Calculated properties

crystal & symmetry & system & theory & remark & result & experiment \\
\hline
Ga2GeO5 & Pnnm & W substituting for Ge, 1 in 4 & HSE06 hybrid DFT & doubtful: differences from other cells or methods may come from unequal k-meshes, smearings or other settings & largest atomic spin magnetic moment 0.943 μ_B & - \\
Cd2HgTe3 & - & (100) film, about 14 Å thick ({11-20} on the underlying hexagonal axes) & PBEsol+D3(BJ)-ATM & - & theoretical energy band gap 1.03 eV & - \\
AgZnPSO$_3$ & #1 & - & SevenNet-l3i5 (machine-learned potential) & - & mean atomic volume 16.7 Å³/atom & - \\
WCr & P4/nmm & (001) surface, 6.0 Å film & r2SCAN meta-GGA & - & work function φ 4.39 eV & - \\
Nb$_3$WSeTe$_7$ & #8 & antimony incorporated on the niobium sublattice (Sb$_\text{Nb}$) (site 2 of 3), 1 in 9 & optB88-vdW & - & mean density of states in a window of roughly ±0.4 eV centred on E$_F$ 0.627 states/eV per atom & - \\
Cd$_6$SnO$_8$ (cadmium tin oxide) & #225 & neutral oxygen vacancy defect (Vac$_\text{O}$) (5-fold site), 30-atom cell, from the pure elements & MS0 & doubtful: it includes the strain energy of another functional's geometry & formation energy E$_f$ 3.49 eV & - \\
La$_6$NbO$_{12}$ (lanthanum niobium oxide) & #148 & (11$\bar{2}$0) facet, 10.2 Å film & DFT (PBEsol) & - & specific surface energy 0.90 J/m² & - \\
Ca$_5$ZnPb$_3$ intermetallic & #193 & (11$\bar{2}$0) facet, 9.4 Å film & r2SCAN meta-GGA & - & mean density of states in a window of roughly ±0.2 eV centred on E$_F$ 0.661 states/eV per atom & - \\
HfFeNi$_4$ intermetallic & #160 & - & HSE12s & doubtful: the cell isn't fully relaxed & magnetic moment 1.11 Bohr magnetons per atom & - \\
La$_4$Zn$_4$Si$_3$Ge & #5 & - & r2SCAN meta-GGA & - & mean density of states in a window of roughly ±0.4 eV centred on E$_F$ 0.512 states/eV per atom; largest normal-mode wavenumber at the simulation cell's Brillouin-zone center 392.3 1/cm; excess enthalpy over a mechanical mixture of I$\bar{4}$m2 LaZnSi and I$\bar{4}$m2 LaZnGe 0.498 meV/atom & - \\
TiCuGeSi (100) & #129 & 7.2 Å film & HSE06 hybrid DFT & - & theoretical energy band gap 0.00 eV & - \\
Cs$_2$AgFeCl$_6$ (cesium silver iron chloride) & #225 & - & SCAN+rVV10 & not the ground state & largest atomic spin magnetic moment 3.981 μ_B & ordered moment 3.5 μB (for Fe, 1.5 K, neutron powder diffraction) \\